Simulation summary

According to SCAN0, ScGa2N3 (Imm2, no. 44) (on the lattice of ScIn2N3) has a calculated direct band gap of 3.281 eV.
At the TASK level, Ba2Mg2P2O (P63/mmc, no. 194) shows a calculated direct band gap of 2.448 eV.
According to DFT-r2SCAN, In2Ga2AlP5 (I-4m2, no. 119) has a calculated direct band gap of 1.797 eV.
According to r2SCAN50+SOC, BeCd3SeTe3 (P3m1, no. 156) has a calculated direct band gap of 3.344 eV.
According to DFT-PBEsol, AgPbAlTe3 (Cm, no. 8) has a calculated direct band gap of 0.846 eV.
At the DFT-HSE06 level, RbLi2Bi (R3m, no. 160) (on the lattice of RbLi2Sb) (remark: doubtful) shows a calculated direct band gap of 0.492 eV.
At the GW (G0W0@r2SCAN) level, 6H-carborundum shows a calculated direct band gap of 4.304 eV. In experiments on SiC (3C, F-43m), the smallest direct gap is 6.0 eV (298 K).
According to r2SCAN+D4, Cs2KRbCa4Sb4 (I4mm) (-0.5% uniaxial strain along [100]) has a calculated direct band gap of 1.959 eV.
At the DFT-HSE06 level, Cd6S5Se (C222) shows a calculated direct band gap of 1.996 eV.
At the DFT-HSE06 level, Cd4S3Se (I4/mmm, no. 139) (+2% uniaxial strain along [100]) shows a calculated direct band gap of 1.606 eV, an E_strain of 2.352 meV per atom and a uniaxial stress σ (positive in tension) of 1.746 GPa.
According to LAK, GaAl3N3P (Amm2, no. 38) (at 5 GPa) has a calculated direct band gap of 0.224 eV.
According to DFT-HSE06, tricalcium tungstate (Ca3WO6) (C2/m, no. 12) (+3% uniaxial strain along [100], other dimensions held) has a calculated direct band gap of 4.533 eV.
According to HISS, Br (Fmmm) (at 2 GPa) has a calculated direct band gap of 0.812 eV.
At the HSEsol level, scandium orthovanadate (ScVO4) (Cmcm, no. 63) shows a calculated direct band gap of 4.541 eV. As measured, ScVO4 (I41/amd) has an optical gap of 3.49 eV (77 K, lowest band of the luminescence excitation spectrum).
According to DFT-HSE06, Zn2CdS2Se (Cmc21, no. 36) has a calculated direct band gap of 2.600 eV.
At the HISS level, LaAlSeS (Pm, no. 6) (-1.6% biaxial strain in the (001) plane) shows a calculated direct band gap of 1.663 eV, an E_strain of 5.107 meV per atom and a mean in-plane stress (negative in compression) of -2.182 GPa.
At the DFT-HSE06 level, Ca3MgF8 (Immm, no. 71) (on the lattice of MgCd3F8) shows a calculated direct band gap of 9.070 eV.
According to DFT-HSE06, CdBeSe2 (Cm, no. 8) (on the lattice of MgBeSe2) has a calculated direct band gap of 2.672 eV.
According to HISS, RbNaPtH2 (R3m, no. 160) has a calculated direct band gap of 2.841 eV.
According to HSE12, NiAs-type magnesium selenide (P63/mmc, no. 194) (-1.5% biaxial strain in the (0001) plane) has a calculated direct band gap of 3.903 eV, an E_strain of 4.787 meV per atom and a mean in-plane stress (negative in compression) of -2.536 GPa. In experiments on unstrained MgSe (zincblende, F-43m), the band gap is 4.0 eV.
At the DFT-PBEsol level, In7PAs6 (R3m, no. 160) (at 8 GPa) shows a calculated direct band gap of 0.253 eV.
According to DFT-HSE06, LuGaSe2 (R-3m, no. 166) has a calculated direct band gap of 1.894 eV.
According to DFT-HSE06, fluorite-type strontium difluoride (+3% shear strain between [001] and [110]) has a calculated direct band gap of 9.088 eV.
At the DD-r2SCANH level, elpasolite Rb2KGaF6 shows a calculated direct band gap of 11.93 eV.